{"formula": "CoPt2", "sg": "I4_1/amd", "xc": "the RPA on formation and cohesion (on r2SCAN's orbitals)", "remark": "from ferromagnetic hcp Co", "RPA-calculated E_form [eV per atom]": -0.16}
{"formula": "ZrMnP2S", "sg": "Cmmm", "xc": "r2SCAN+rVV10", "net magnetization [μB/atom]": 0.00}
{"formula": "Ca2RuIn", "sg": "Pnma", "xc": "the learned potential PET-MAD, at its own relaxed structure and not DFT's", "mean atomic volume of the MLFF-optimized structure [Å3/atom]": 25.71, "MLFF-predicted E_form after MLFF relaxation [eV per atom]": -0.123, "formation energy with respect to competing phases, with relaxations and energies from the same ML interatomic potential [meV per atom]": 235}
{"formula": "Fe3Rh4In", "sg": "Im-3m", "xc": "DFT (r2SCAN)", "mass density [g/cc]": 10.14, "E_compound − E_competing phases [meV per atom]": 49, "E_coh per atom [eV per atom]": 5.03, "D(E_F) [per eV per atom]": 0.61}
{"formula": "Sr2SnWO6", "sg": "P-3", "xc": "DFT (r2SCAN)", "mass density [g/cc]": 6.19, "E_compound − E_competing phases [meV per atom]": 88, "E_coh per atom [eV per atom]": 5.77}
{"formula": "lanthanum dialuminide", "sg": "P4_2/mmc", "xc": "DFT (r2SCAN)", "mass density [g/cc]": 4.15, "E_compound − E_competing phases [meV per atom]": 33, "E_coh per atom [eV per atom]": 4.21, "D(E_F) [per eV per atom]": 0.66, "experimental value": "LaAl2 (Fd-3m): density = 4.74 g/cm³ (X-ray density)"}
{"formula": "Cr6CoGa3", "sg": "P4/mmm", "xc": "BEEF-vdW", "atomic volume [Å3/atom]": 12.9}
{"formula": "InAl4N5(3 0 1)", "sg": "P2_1", "xc": "DFT (r2SCAN)", "surface energy γ [J m⁻²]": 2.24}
{"formula": "NbFeNiAs", "sg": "Cmcm", "xc": "r2SCAN+rVV10", "remark": "the magnetic order is undecided", "largest local moment [μB]": 2.92, "μ_0M [T]": 0.68, "unsigned degree of spin polarisation at E_F [%]": 10, "FM stabilisation energy against the most favourable competing order [meV per magnetic atom]": 1}
{"formula": "LaSnTaO6", "sg": "P2_1/c", "xc": "PET-MAD, harmonic, on a structure that the potential relaxed and DFT didn't", "MLIP-predicted lowest ω_opt(Γ) (< 0 if imaginary) [cm-1]": 66, "highest Γ-point phonon frequency without LO-TO splitting (machine-learning potential) [cm-1]": 811, "minimum phonon frequency over cell-doubling q-points with a machine-learned interatomic potential (negative values denote imaginary frequencies) [cm-1]": 40, "most negative phonon frequency (MLIP, 0 if no imaginary modes) [cm-1]": 0, "highest phonon frequency from a machine-learned interatomic potential [cm-1]": 816, "MLIP-predicted mean phonon wavenumber [cm-1]": 341}
{"formula": "WPt", "sg": "Pmma", "xc": "DFT (r2SCAN)", "centroid of the occupied platinum d states [eV]": -4.71}
{"formula": "Mg11Mn8Fe2Ge8VO40", "sg": "R-3m", "xc": "r2SCAN+U", "elastic shear modulus [GPa]": 87, "elastic modulus (E) [GPa]": 223}
{"formula": "BeSi(AsO4)2", "sg": "P-4", "xc": "DFT (r2SCAN)", "atomic volume [Å3/atom]": 13.8}
{"formula": "Ni2InBi3", "sg": "Cmcm", "xc": "r2SCAN+rVV10", "net magnetization [μB/atom]": 0.00}
{"formula": "AgInCr4Se8", "sg": "F-43m", "xc": "DFT (r2SCAN)", "largest local moment [μB]": 2.94, "μ_0M [T]": 0.45, "FM stabilisation energy against the most favourable competing order [meV per magnetic atom]": 7}
{"formula": "YBi2SbTe6", "sg": "R-3m", "xc": "r2SCAN+rVV10", "formation energy per atom [eV per atom]": -0.57}
{"formula": "Th2IrH3O2", "sg": "Immm", "xc": "r2SCAN+rVV10", "mass density [g/cc]": 11.69, "E_coh per atom [eV per atom]": 6.04, "D(E_F) [per eV per atom]": 0.167}
{"formula": "V11Mn8Al5", "sg": "Cmmm", "xc": "DFT (r2SCAN)", "mass density [g/cc]": 5.69, "E_coh per atom [eV per atom]": 4.24, "D(E_F) [per eV per atom]": 0.31}
{"formula": "chlorine trifluoride", "sg": "P2_1/c", "xc": "DFT (r2SCAN)", "formation energy per atom [eV per atom]": -0.67}
{"formula": "Nb5N2", "sg": "P312", "xc": "DFT (r2SCAN)", "atomic volume [Å3/atom]": 14.3}
{"formula": "Fe3In", "sg": "Pm-3m", "xc": "DFT (r2SCAN)", "net magnetization [μB/atom]": 1.94}
{"formula": "Sr3CoFeO5", "sg": "Cm", "xc": "r2SCAN+U", "largest local moment [μB]": 3.37, "μ_0M [T]": 0.00, "FM stabilisation energy against the most favourable competing order [meV per magnetic atom]": -103}
{"formula": "Ru6Si", "sg": "R-3m", "xc": "DFT (r2SCAN)", "mass density [g/cc]": 11.29, "E_compound − E_competing phases [meV per atom]": 153, "E_coh per atom [eV per atom]": 6.10, "D(E_F) [per eV per atom]": 0.76}
{"formula": "LuCuO3", "sg": "Pnma", "xc": "r2SCAN+U", "FM stabilisation energy against the most favourable competing order [meV per magnetic atom]": -262}
{"formula": "BaCaIn4Bi2Sb2", "sg": "R-3m", "xc": "r2SCAN+rVV10", "atomic volume [Å3/atom]": 34.5}
{"formula": "LiNbFeAl", "sg": "F-43m", "xc": "DFT (r2SCAN)", "mass density [g/cc]": 5.59, "E_compound − E_competing phases [meV per atom]": 92, "E_coh per atom [eV per atom]": 4.20, "D(E_F) [per eV per atom]": 0.22}
{"formula": "CoVWN4", "sg": "Ima2", "xc": "DFT (r2SCAN)", "atomic volume [Å3/atom]": 10.7}
{"formula": "MgCoC", "sg": "Pnma", "xc": "DFT (r2SCAN)", "mass density [g/cc]": 4.74, "E_compound − E_competing phases [meV per atom]": 91, "E_coh per atom [eV per atom]": 4.59, "D(E_F) [per eV per atom]": 0.11}
{"formula": "GaSn2Sb", "sg": "P-42_1m", "xc": "r2SCAN+rVV10", "mass density [g/cc]": 5.63, "E_compound − E_competing phases [meV per atom]": 21, "E_coh per atom [eV per atom]": 3.27, "D(E_F) [per eV per atom]": 0.02}
{"formula": "SrCoMnN2", "sg": "Pmmn", "xc": "DFT (r2SCAN)", "remark": "the magnetic order is undecided", "largest local moment [μB]": 2.65, "μ_0M [T]": 0.40, "unsigned degree of spin polarisation at E_F [%]": 35, "FM stabilisation energy against the most favourable competing order [meV per magnetic atom]": -16}
{"formula": "FeCoSi(10-11)", "sg": "P-62m", "xc": "DFT (r2SCAN)", "work function Φ [eV]": 4.48}
{"formula": "copper oxyselenite", "sg": "Cc", "xc": "r2SCAN+U+rVV10", "largest local moment [μB]": 0.68, "μ_0M [T]": 0.00, "FM stabilisation energy against the most favourable competing order [meV per magnetic atom]": -10.7, "experimental value": "Cu2O(SeO3) (P213): net moment = 0.143 μB/atom (at 2 K, by SQUID magnetometry, on a single crystal); Cu2O(SeO3) (cubic chiral, P213): ordered moment = 0.92 μB (for Cu, 20 K, neutron powder diffraction)"}